PBE predicts that BiAl3O6 (space group Cm) has an enthalpy of formation of -2.22 eV atom⁻¹.
MACE-MPA-0 (machine-learned potential) gives TiMoCo2Si2 (space group Pmn2_1) an enthalpy of formation of -0.70 eV atom⁻¹.
SevenNet-0+D3(BJ) (machine-learned potential) gives Ga2GeSiO7 (space group Cm) an enthalpy of formation of -2.10 eV atom⁻¹.
rev-vdW-DF2 gives B2 ScAg an enthalpy of formation of -0.29 eV atom⁻¹. Measurements on it find a formation enthalpy of -52.5 kJ/mol.